Crystal; Symmetry; System; measured; Theory; Result
MgPtSn2; Cmcm, #63; -; -; r2SCAN, with independent particles; "film's extinction coefficient k at 193 nm 2.15; film's refractive index n at 193 nm 1.11"
Mg2SiO4; Fd-3m, #227; -; volume = 9.36 Å³/atom (diffraction); r²SCAN; volume 9.3 Å³/atom
La6WO12; R-3, #148; -; -; r2SCAN+rVV10; net magnetic moment 0.00 μB/atom
Cu2ZnGeSe2S2; C2, #5; -; Cu2ZnGeSe2S2 (alloy, I-4): band gap = 1.69 eV (film, external quantum efficiency edge); HSE06+D3; calculated band gap 1.73 eV
Li3La2Ni2; Cmmm, #65; -; -; r²SCAN; formation energy -0.13 eV/atom
O3-NaScO2; R-3m, #166; -; -; HSE06, on the structure from r2SCAN; electronic permittivity in HSE06 3.35
(001) orthorhombic NiGe surface; -; nonmagnetic calculation; -; r2SCAN+rVV10; surface energy 1.74 J/m2
ordered Mg0.25Zn0.75O; Pmn2_1, #31; carriers: both; -; HSE06 with spin-orbit coupling where it matters, at 300 K; "density-of-states mass of the electrons in HSE06 0.29 mₑ; density-of-states mass of the holes in HSE06 3.45 mₑ"